Calculated properties

## trigonal Li11BiO8 [P-3m1]
DFT (r2SCAN) results
magnetic moment: 0.00 μB/atom

## Pd2CuSi [Cmcm]
DFT (r2SCAN) results
calculated E_gap: 0.00 eV

## tetragonal PrMg3Zn4 [P4/mmm]
DFT (r2SCAN) results
atomic volume: 19.6 A^3/atom

## tetragonal K2FeCl6 [I4/mmm]
DFT (PBE) results
atomic volume: 26.6 A^3/atom

## rhombohedral Li2CaNi9 [R-3m]
DFT (r2SCAN) results
formation energy from the elements: -0.01 eV per atom

## monoclinic AgNi2Cl7 [P2/c]
DFT (r2SCAN) results
max. atomic moment: 1.59 μB
magnetisation μ0M: 0.09 T
energy gain of the FM state over the most stable alternative spin configuration: -5 meV per magnetic atom

## K2CaSn [Fm-3m]
r2SCAN+rVV10 results
density: 2.70 g/cm³
signed distance to the hull of all other phases (positive above): 362 meV atom⁻¹
energy of cohesion: 1.91 eV per atom
density of states at the Fermi energy: 0.04 per eV per atom

## tetragonal cobalt niobate [P42/mnm]
r2SCAN+U results
calculated E_gap: 2.42 eV

## CePt5Sb [R-3m]
DFT (r2SCAN) results
magnetic moment: 0.00 μB/atom

## orthorhombic ZrSnSeS2 [Pnma]
r2SCAN+rVV10 results
relative mass loss Δm/m0 for the first S removal step: 3.6 %

## tetragonal CuPt11O16 [I-42m]
DFT (r2SCAN) results
atomic volume: 12.4 A^3/atom

## tetragonal Cs4AsI [I41/amd]
r2SCAN+rVV10 results
magnetic moment: 0.00 μB/atom

## monoclinic Gd(OH)S [P21/m]
r2SCAN+rVV10 results
density: 5.40 g/cm³
signed distance to the hull of all other phases (positive above): -18 meV atom⁻¹
energy of cohesion: 5.39 eV per atom

## monoclinic PtCuBe2 [P21]
DFT (r2SCAN) results
atomic volume: 10.9 A^3/atom

## Ra2GdWO6 [P63/mmc]
hybrid DFT (HSE06) results
magnetic moment: 0.00 μB/atom

## orthorhombic LiFe2NbO6 [Fdd2]
the learned potential PET-OMATPES, at its own relaxed structure and not DFT's results
volume V after geometry optimisation with a machine-learned force field: 10.12 A^3/atom
MLIP formation energy (MLIP-relaxed structures): -2.077 eV per atom
formation energy with respect to competing phases, with relaxations and energies from the same ML interatomic potential: 19 meV atom⁻¹

## orthorhombic BeHF [Cmc21]
hybrid DFT (HSE06) results
calculated direct gap Eg^dir: 7.13 eV

## rhombohedral RbSrBr3 [R-3c]
DFT (r2SCAN) results
calculated E_gap: 4.96 eV

## orthorhombic Na6Pt3H10 [Fmmm]
DFT (r2SCAN) results
atomic volume: 13.9 A^3/atom

## monoclinic CoMnVN3 [Cm]
DFT (r2SCAN) results
density: 5.09 g/cm³
energy of cohesion: 5.07 eV per atom

## scheelite-type praseodymium arsenate
DFT (r2SCAN) results
remark: 4f moments left out
magnetic moment: 0.00 μB/atom

## tetragonal Ba4PbBi3O12 [P4/m]
DFT (r2SCAN) results
magnetic moment: 0.00 μB/atom

## orthorhombic copper(II) chloride [Pnnm]
r2SCAN+rVV10 results
remark: the magnetic order is undecided
max. atomic moment: 0.56 μB
magnetisation μ0M: 0.00 T
energy gain of the FM state over the most stable alternative spin configuration: 0.0 meV per magnetic atom
expt.: CuCl2 (monoclinic layered, C2/m): ordered moment 0.5 μB (for Cu, 2 K, neutron powder diffraction)

## monoclinic KLaAlF7 [P21]
r2SCANh results
calculated E_gap: 8.79 eV

## orthorhombic Ba2InBSe5 [Pmc21]
DFT (PBE) results
atomic volume: 30.8 A^3/atom

## orthorhombic niobium oxynitride [Pca21]
DFT (r2SCAN) results
magnetic moment: 0.00 μB/atom

## orthorhombic VRu2Rh [Cmcm]
DFT (r2SCAN) results
incompressibility: 280 GPa

## 2H-YCuO2
DFT (r2SCAN) results
ε∞ (r2SCAN): 4.64

## hexagonal La3HfAs5 [P63/mcm]
DFT (r2SCAN) results
formation energy from the elements: -1.47 eV per atom

## calcium metaborate-I
DFT (r2SCAN) results
density: 2.71 g/cm³
signed distance to the hull of all other phases (positive above): 22 meV atom⁻¹
energy of cohesion: 6.60 eV per atom
expt.: density 2.715 g/cm³ (single crystal, X-ray density, X-ray diffraction)

## 1T-ZrSe2 [P-3m1]
diffusion Monte Carlo on cohesion (with LDA's fixed nodes, against r2SCAN) results
change in cohesive energy on going from DFT to diffusion QMC: 0.12 eV per atom

## rhombohedral Na5Tl2Bi [R3m]
DFT (r2SCAN) results
density: 5.57 g/cm³
signed distance to the hull of all other phases (positive above): 49 meV atom⁻¹
energy of cohesion: 1.77 eV per atom
density of states at the Fermi energy: 0.18 per eV per atom